Simulation summary

r²SCAN+rVV10 gives Mo2SeTe3 (P3m1) a calculated E$_g$ of 0.55 eV.
DFT (PBEsol) predicts that MoW$_2$Si$_6$ (C222, #21) (+2.4% biaxial strain parallel to (100)) has a lowest zone-centre optic mode frequency (negative when imaginary) of 142.0 1/cm.
AM05 gives ZnMg$_3$O$_4$ (P4/mmm, #123) a calculated E$_g$ of 2.38 eV.
PBE+D3(BJ) predicts that CaS3 (Pmm2) has an E$_{form}$ of -1.02 eV per atom.
DFT (PBEsol) predicts that Zr2Ag (I4/mmm) (at 1.5 GPa) has a density of states within about 0.2 eV of the Fermi energy of 0.647 states/eV per atom and an avg. Fermi velocity v$_F$ of 4.249 10⁵ m/s.
DFT (PBE) predicts that MoNbN$_2$ (P$\bar{3}$m1, #164) ([0001] axis strained uniaxially by -1%) has a density of states within about 0.2 eV of the Fermi energy of 0.400 states/eV per atom, an E(ε) − E(0) of 2.375 meV/atom and a uniaxial stress (tension positive) of -6.955 GPa.
CHGNet 0.3.0 (machine-learned potential) gives L10 PtZn (P4/mmm) (at 3 GPa) (remark: doubtful: it relaxed to a cell whose proportions differ from the given one's by over 8%; without LO-TO splitting) a highest-frequency Γ mode without LO–TO splitting of 134 1/cm.
DFT (PBEsol) gives K2CuLaCl6 (Fm-3m) a calculated E$_g$ of 2.16 eV.
DFT (r2SCAN) predicts that Zr$_3$CN (R$\bar{3}$, #148) (-3% biaxial strain parallel to (0001)) has a density of states within about 0.2 eV of the Fermi energy of 0.633 states/eV per atom.
RPBE gives GeHfO4 (P-421m) an electron effective mass of 0.45 mₑ.
DFT (LDA) predicts that Zr$_3$HfO$_8$ (Pm, #6) (+1.2% biaxial strain parallel to (001)) has a calculated smallest valence-to-conduction band gap at the same k-point of 4.316 eV.
PBE0 gives cubic TiSrO$_3$ (-1% biaxial strain parallel to (110)) a calculated smallest valence-to-conduction band gap at the same k-point of 4.320 eV. When unstrained TiSrO3 (Pm-3m) is measured, the smallest direct gap is 3.85 eV (spectroscopic ellipsometry at room temperature).